Within r²SCAN+D3(BJ), Na₂Ga₂S₃Se (space group R3m, no. 160) is found to have a ΔE_f of -0.32 eV atom⁻¹.
Within TM, C₁₈H₁₂Br₄ (space group P1̄, no. 2) (remark: doubtful: it includes the strain energy of another functional's geometry) is found to have a ΔE_f of -0.01 eV atom⁻¹.
Within WC, ordered Ba₀.₅Ca₀.₅Si₂ (space group P6/mmm, no. 191) (remark: doubtful: it includes the strain energy of another functional's geometry) is found to have a ΔE_f of -0.37 eV atom⁻¹.
the zinc gallium nitride Zn₄Ga₂N (space group I4₁/amd, no. 141) was studied in PBEsol, where its ΔE_f equals 0.19 eV atom⁻¹.
In experiments on Pd2In3 (P-3m1), the formation enthalpy is -276.1 kJ/mol (powder, 320 K, tin solution calorimetry). intermetallic Pd₂In₃ (space group P3̄m1, no. 164) was studied in LDA (remark: doubtful: it includes the strain energy of another functional's geometry), where its ΔE_f equals -0.50 eV atom⁻¹.
Experiment gives NiSe2 (Pa-3) a formation enthalpy of -108.78 kJ/mol, or -0.37582 eV/atom. Within r²SCAN+rVV10, the nickel selenide NiSe₂ (space group Pa3̄, no. 205) is found to have a ΔE_f of -0.28 eV atom⁻¹.
the cadmium zinc tin oxide CdZnSnO₄ (space group Pmma, no. 51) was studied in MACE-MPA-0 (machine-learned potential), where its ΔE_f equals -1.56 eV atom⁻¹.
La₂Fe₄AsPN₂ (space group Amm2, no. 38) (spins ferromagnetic) was studied in PBEsol, where its ΔE_f equals -0.89 eV atom⁻¹.
Measurements on AgGaSe2 (I-42d) find a formation enthalpy of -239.4 kJ/mol (298 K, EMF). the silver gallium selenide AgGaSe₂ (space group Ama2, no. 40) was studied in OFR2 (remark: doubtful: it includes the strain energy of another functional's geometry), where its ΔE_f equals -0.40 eV atom⁻¹.
the niobium telluride Nb₅Te₂ (space group I4/mmm, no. 139) was studied in vdW-DF-C09, where its ΔE_f equals -0.21 eV atom⁻¹.
Within MACE-MPA-0+D3(BJ) (machine-learned potential), ordered GaTe₀.₅S₀.₅ (space group P6̄m2, no. 187) (P3m1 order with 0% unlike pairs) is found to have a ΔE_f of -0.47 eV atom⁻¹.
Within PET-MAD-S 1.6+D3(BJ) (machine-learned potential), the magnesium mercury zinc telluride MgHg₂ZnTe₄ (space group P4̄m2, no. 115) is found to have a ΔE_f of -0.49 eV atom⁻¹.
the titanium cobalt germanide TiCo₄Ge₆ (space group I4̄2m, no. 121) was studied in PET-OMat-S (machine-learned potential), where its ΔE_f equals -0.24 eV atom⁻¹.
C₂N₄O₄Se₃ (space group C2/c, no. 15) was studied in r²SCAN+D3(BJ), where its ΔE_f equals 0.35 eV atom⁻¹.
Within SevenNet-0 (machine-learned potential), Mg2WMoN4 (space group P-6m2) is found to have a ΔE_f of -0.80 eV atom⁻¹.
Ti₅SSe₅Te₄ (space group P3m1, no. 156) was studied in rev-vdW-DF2, where its ΔE_f equals -1.00 eV atom⁻¹.